With SevenNet-0 (machine-learned potential), we obtain for the (001) surface of α-GaBr2 (Pnna) (10.0 Å film) a surface energy of 0.00 J/m².

Calculations on the (1 0 0) face of KAgInCl6 (C2) (6.9 Å thick film) with DFT-LDA yield a density of states within about 0.2 eV of the Fermi level of 0.609 states/eV per atom.

With r2SCAN meta-GGA, we obtain for Ni2SnO4 (Fd-3m) a largest spin moment on one atom of 1.656 μB, a Poisson's ratio (Hill average) of 0.359, a longitudinal speed of sound in a polycrystal of 6.439 km/s, a transverse speed of sound in a polycrystal of 3.022 km/s and an elastic Debye temperature of 454.0 K.

With r2SCAN meta-GGA, we obtain for Ag2W2O7 (P-1) a lattice constant a of 6.014 Å, a lattice constant b of 7.084 Å and a lattice constant c of 7.605 Å. When Ag2W2O7 (P-1) is measured, a = 6.033, b = 7.051, c = 7.735 Å (single crystal, single-crystal XRD, on the paper's own axes).